Experiment gives InP (cubic, F-43m) at ambient pressure a = 5.87 Å (single crystal). Experiment gives InP (zincblende, F-43m) at ambient pressure a density of 4810 kg/m³ (298 K). With DFT (PBEsol), we obtain for indium monophosphide (InP) (at 6 GPa) a unit-cell edge length a of 5.733 Å, a D_calc of 5.140 g/cm3, a mean nearest-neighbour distance of 2.482 Å, a minimum distance from In to its nearest neighbors of 2.482 Å, a longest In–neighbour distance in the first coordination sphere of 2.482 Å and a volumetric strain of -7.279 %.
Experiment gives AgScO2 (R-3m) an optical gap of 3.8 eV (powder, diffuse reflectance). Calculations on AgScO₂ (space group P6₃/mmc, #194) with GW (G0W0@PBE) yield a calculated band-gap energy of 3.59 eV.